Zr2TaC2N (I4/mmm) by DFT-r2SCAN → lattice constant a 3.258 Å, lattice constant c 13.73 Å, density 9.146 g/cm³, mean distance to the nearest neighbour 2.237 Å, shortest distance between two atoms 2.193 Å
La2YSe3 (Immm) by r²SCAN+rVV10 → density of states within about 0.4 eV of the Fermi level 0.525 states/eV per atom
(100) TiO2-II surface (Pbcn), 9.2 Å thick layer by DFT-PBE → ionization potential 7.76 eV [lab value: TiO2 (phase not stated): ionisation energy 7.3 eV]
rutile GeO2, neutral O vacancy defect (Vac_O), 24-atom supercell at -2% (001) epitaxial strain by DFT-PBE → calculated widest gap near the Fermi level 1.187 eV, calculated gap between filled and empty levels 1.187 eV [lab value: undoped GeO2 (rutile, P42/mnm): band gap 4.68 eV (10 K, optical absorption)]
Al5PAs3Sb (R3m) by DFT-PBE → calculated widest gap near the Fermi level 0.556 eV, calculated gap between filled and empty levels 0.556 eV
4H-SiC (P63mc), P substituting for C (site 2 of 2), under -1% of biaxial strain in the (0001) plane, 1 in 16 by DFT-PBE → substitution energy 3.24 eV
BiSb3Te6, neutral Te vacancy defect (Vac_Te) (site 6 of 6) in a sheet, calculated in a cell of 20 atoms by SCAN (remark: doubtful) → electron affinity 4.40 eV
Cs2Pb2Br3Cl3 (Fmmm) by DFT-r2SCAN → hole mass (harmonic mean over directions) 0.197 m_e
Re3MoO12 (P4/mmm), N substituting for O (site 4 of 4), 1 in 24 by DFT-r2SCAN (remark: doubtful) → density of states within about 0.4 eV of the Fermi level 0.199 states/eV per atom
double perovskite Cs2AgInF6, O-on-F substitution (O_F), doped with 16.7% oxygen by DFT-r2SCAN → calculated widest gap near the Fermi level 1.947 eV, calculated gap between filled and empty levels 0.000 eV
half-Heusler TiPtGe (F-43m), (110) surface, 6.4 Å film by SevenNet-l3i5 (machine-learned potential) → surface energy 1.37 J/m2
CsO3Cl (Pmn21), (100) surface, 16.4 Å film by DFT-PBEsol (remark: doubtful: it includes the strain energy of another functional's geometry) → surface energy 0.14 J/m2
SnCSi22 (Amm2) by AM05 → volume 19.7 Å³/atom
SnSiO4 (Cmmm), neutral Si vacancy defect (Vac_Si), 24-atom supercell at +1.5% (010) epitaxial strain ({110} in tetragonal indexing), pure-element chemical potentials by DFT-PBEsol → formation energy 13.01 eV
Fe5CoNi2 (Cmm2) by DFT-PBEsol → volume 10.8 Å³/atom
NiSbTe4 (P2/m), neutral Sb on the Ni site (Sb_Ni), calculated in a cell of 24 atoms by DFT-PBE → mean outward shift of the defect site's first shell of neighbours 0.355 Å, largest shift of a host atom 0.369 Å
SiGe3N4O2 (P1), C-on-N substitution (C_N) (site 2 of 4), substituted fraction x = 1/12 by HSE06@PBE → calculated gap between filled and empty levels 2.708 eV, net spin moment of the cell 1 μB, largest spin moment on one atom 0.256 μB
In2AlP3 (P-3m1) by vdW-DF-cx → density of states within about 0.4 eV of the Fermi level 0.409 states/eV per atom
Rh2O3(II)-type Al2O3 by SevenNet-0 (machine-learned potential) → volume 8.6 Å³/atom [lab value: Al2O3 (R-3c): volume 8.48 Å³/atom (diffraction)]
H2CrO2 (Cmc21), freestanding sheet, 1-layer slab by DFT-r2SCAN (remark: not the ground state) → ionization potential 2.86 eV
Al4P3As (Amm2) by GW (G0W0 from PBE) → calculated band gap 2.05 eV
Hf2ZrSe6 (C2/m), Te-on-Se substitution (Te_Se) (next to 3 Hf), substituted fraction x = 1/36 by PBE+D3(BJ) → lattice constant a 13.79 Å, lattice constant b 3.731 Å, lattice constant c 8.882 Å, mean distance from the doped site to its 3 nearest neighbours 2.866 Å, change in volume per atom 0.699 %
Au2BrI (Amm2), Te-on-Br substitution (Te_Br), substituted fraction x = 1/8 by DFT-r2SCAN (remark: doubtful: it includes the strain energy of another functional's geometry) → substitution energy 1.01 eV
(010) MoW5 surface (Cmmm), 13.5 Å thick layer by MACE-MPA-0 (machine-learned potential) → surface energy 3.21 J/m2